Computed values

[r²SCAN] InS [Pnnm], Te(In) defect, doped with 6.25% tellurium: theoretical largest spacing between adjacent energy levels near the Fermi level = 1.157 eV, theoretical energy gap between occupied and unoccupied states = 0.000 eV [experiment: undoped InS (Pnnm): band gap = 1.9 eV (single crystal, 300 K, optical measurements)]
[mTASK] SrPb2Ti3O9 [Pm]: theoretical largest spacing between adjacent energy levels near the Fermi level = 3.108 eV, theoretical energy gap between occupied and unoccupied states = 3.108 eV
[HSE] NiAs-type MgTe [P63/mmc]: theoretical largest spacing between adjacent energy levels near the Fermi level = 1.461 eV, theoretical energy gap between occupied and unoccupied states = 1.461 eV [experiment: MgTe (F-43m): band gap = 3.5 eV (quoted in the Experimental column of Table 1)]
[HSE] tetragonal SrTiO3, W(Sr) defect, 1 of 8 replaced (remark: doubtful: the moment doesn't fit the electron count, so bands are partly filled on this k-mesh): theoretical largest spacing between adjacent energy levels near the Fermi level = 2.168 eV, theoretical energy gap between occupied and unoccupied states = 0.000 eV, total spin moment per cell = 3 μB, largest atomic spin magnetic moment = 2.171 μB [experiment: undoped SrTiO3 (perovskite, I4/mcm): band gap = 3.22 eV (single crystal, 8 K, photoluminescence)]
[HSE] Sc2PbHfO6 [R3]: theoretical largest spacing between adjacent energy levels near the Fermi level = 4.301 eV, theoretical energy gap between occupied and unoccupied states = 4.301 eV
[DD-r2SCANH] Bi6MoO12 [R-3], Ge(Bi) defect, 1 of 18 replaced: theoretical largest spacing between adjacent energy levels near the Fermi level = 2.200 eV, theoretical energy gap between occupied and unoccupied states = 2.200 eV, total spin moment per cell = 1 μB, largest atomic spin magnetic moment = 0.513 μB
[HSE] CsKZnSn [P21/m], neutral Sn(Zn) defect, periodic cell with 32 atoms: theoretical largest spacing between adjacent energy levels near the Fermi level = 0.527 eV, theoretical energy gap between occupied and unoccupied states = 0.527 eV
[HSE] NaSnGaF6 [P312]: theoretical largest spacing between adjacent energy levels near the Fermi level = 5.095 eV, theoretical energy gap between occupied and unoccupied states = 5.095 eV
[GGA-PBEsol] Ba3CaSe4 [P4/mmm]: theoretical largest spacing between adjacent energy levels near the Fermi level = 1.698 eV, theoretical energy gap between occupied and unoccupied states = 1.698 eV
[AM05] CsCuZrSe3 [Cmcm], neutral Zr(Cu) defect, periodic cell with 36 atoms: theoretical largest spacing between adjacent energy levels near the Fermi level = 0.637 eV, theoretical energy gap between occupied and unoccupied states = 0.000 eV
[r2SCAN0] ReO3-type WO3, Te(W) defect, 1 of 8 replaced: theoretical largest spacing between adjacent energy levels near the Fermi level = 2.642 eV, theoretical energy gap between occupied and unoccupied states = 2.642 eV [experiment: undoped WO3 (phase not stated): band gap = 2.7 eV (indirect, approximate)]
[GGA-PBEsol] K2B2S7 [P-1], Ba substituting for K, 1 in 8 (remark: doubtful): theoretical largest spacing between adjacent energy levels near the Fermi level = 1.196 eV
[r²SCAN] BaSi2 [P4332], Lu(Ba) defect, 1 of 8 replaced: theoretical largest spacing between adjacent energy levels near the Fermi level = 0.250 eV, theoretical energy gap between occupied and unoccupied states = 0.000 eV [experiment: undoped BaSi2 (orthorhombic, BaSi2 type, Pnma): band gap = 1.3 eV (300 K, indirect; one of two listed values)]
[B1WC] ordered PbSnS1.5Se0.5 [Pm], Ge(Sn) defect (next to 4 S and 2 Se), 1 of 8 replaced (remark: doubtful): theoretical largest spacing between adjacent energy levels near the Fermi level = 0.391 eV, theoretical energy gap between occupied and unoccupied states = 0.391 eV
[DD-RSH-CAM] MgCd2Zn3Se6 [P3m1], neutral Se vacancy (site 5 of 6), 36-atom cell: theoretical largest spacing between adjacent energy levels near the Fermi level = 2.084 eV, theoretical energy gap between occupied and unoccupied states = 2.084 eV
[HSE] RaB2PbO6 [R-3], neutral Cu interstitial, 30-atom cell (remark: doubtful): theoretical largest spacing between adjacent energy levels near the Fermi level = 2.199 eV
[HSE] Ga3As2Sb [P-4m2]: theoretical largest spacing between adjacent energy levels near the Fermi level = 0.792 eV, theoretical energy gap between occupied and unoccupied states = 0.792 eV
[DD-RSH-CAM] Mg3Cd2HgTe6 [Cm], neutral Hg-on-Te antisite (site 5 of 6), 36-atom cell: theoretical largest spacing between adjacent energy levels near the Fermi level = 1.789 eV, theoretical energy gap between occupied and unoccupied states = 1.789 eV
[HSE] ordered Cd0.5Hg0.5S [Pna21], Au(Hg) defect, 1 of 8 replaced (remark: doubtful: the run may have ended in a false, metastable or unconverged electronic or spin state): theoretical largest spacing between adjacent energy levels near the Fermi level = 0.844 eV
[HSE06@PBE] ordered Hf0.5Zr0.5SnO4 [Pm]: theoretical largest spacing between adjacent energy levels near the Fermi level = 4.619 eV, theoretical energy gap between occupied and unoccupied states = 4.619 eV
[r2SCAN+rVV10] stannite-type Cu2HgGeS4: theoretical largest spacing between adjacent energy levels near the Fermi level = 0.283 eV, theoretical energy gap between occupied and unoccupied states = 0.283 eV [experiment: Cu2HgGeS4 (high-temperature orthorhombic, Pmn21): band gap = 1.6 eV]
[HLE16] FePO4 [P-1], neutral O vacancy (site 3 of 4), 36-atom cell: theoretical largest spacing between adjacent energy levels near the Fermi level = 0.800 eV, theoretical energy gap between occupied and unoccupied states = 0.800 eV
[HSE] K2Mn3S4 [P2/c] (remark: not the ground state): theoretical largest spacing between adjacent energy levels near the Fermi level = 2.410 eV, theoretical energy gap between occupied and unoccupied states = 2.410 eV, largest atomic spin magnetic moment = 4.468 μB
[r2SCANh] TiGe3O8 [P2/m], neutral V(O) defect (site 3 of 4), periodic cell with 48 atoms: theoretical largest spacing between adjacent energy levels near the Fermi level = 1.783 eV, theoretical energy gap between occupied and unoccupied states = 1.783 eV